Task: estimate the HSE06+D3 result for Cr2K3P3S12 (space group No. 14) (remark: it relaxed far from the starting structure).
Answer: E_f -0.89 eV/atom

Task: estimate the PBE result for zinc blende BeTe.
Answer: E_f -0.36 eV/atom

Q: What does vdW-DF2 give for Al2BeO4 (space group No. 62)?
A: The E_f is -3.30 eV/atom.
In experiments on it, the formation enthalpy is -2301 kJ/mol (298 K, Kubaschewski's thermochemical tables).

Q: What does B3LYP give for RbClO3 (space group R3m)?
A: The E_f is -0.65 eV/atom.
In the lab, RbClO3 (R3m) shows a formation enthalpy of -392 kJ/mol (298 K).